Calculated properties

compound & space group & theory & remark & result & experimental value \\
\hline
Co$_2$PdMn & P4mm, #99 & MACE-MPA-0 (machine-learned potential) & - & volume 13 Å³ per atom & - \\
4H-silicon carbide & - & SevenNet-0 (machine-learned potential) & - & volume 10 Å³ per atom & SiC (24-layer polytype, R3m): volume 10.37 Å³/atom (diffraction) \\
willemite-II silicon nitride & I$\bar{4}$3d, #220 & LDA & doubtful: it includes the strain energy of another functional's geometry & formation energy -1.4 eV per atom & Si3N4 (β, P63): formation enthalpy -827.8 kJ/mol, or -1.226 eV/atom \\
AlGa$_2$BN$_4$ & Pm, #6 & MS2 & - & theoretical smallest direct gap 2.739 eV & - \\